Task: estimate the N12-SX result for body-centered cubic V (initial structure: R-3m).
Answer: computed Eg 0.00 eV
In experiments on it, the band gap is 0 eV (a metal, no gap).

Q: What does GLLB-SC give for trigonal Zn2SSe (space group P3m1) (ε_[0001] = +1.5%, uniaxial)?
A: The computed Eg is 2.55 eV.

Task: estimate the HSE result for orthorhombic AlB2P2As (space group Imm2) (+1% biaxial strain parallel to (100), zero out-of-plane strain).
Answer: computed Eg 0.91 eV

Task: estimate the rVV10 result for orthorhombic LaIBr2 (space group Cmc21) (ε_[100] = +2%, uniaxial).
Answer: computed Eg 2.43 eV

Q: What does r²SCAN+D3(BJ)-ATM+SOC give for stannite Cu2HgSnSe4 (ε_[110] = +1.5%, uniaxial)?
A: The computed Eg is 0.00 eV.
In the lab, unstrained Cu2HgSnSe4 (stannite, I-42m) shows a band gap of 0.17 eV (300 K, direct).

Task: estimate the HSE result for Ga3AlAs2Sb2 (space group Cmm2).
Answer: computed Eg 0.81 eV

Q: What does HSE06+D3(BJ) give for orthorhombic InSbS3 (space group Cmc21) (ε_[010] = +1.2%, uniaxial)?
A: The computed Eg is 1.07 eV.

Task: estimate the PBE0 result for cubic BaSnO3 (space group Pm-3m).
Answer: computed Eg 2.89 eV
As measured, BaSnO3 (Pm-3m) has a band gap of 2.95 eV (cubic perovskite, single crystal, optical transmission).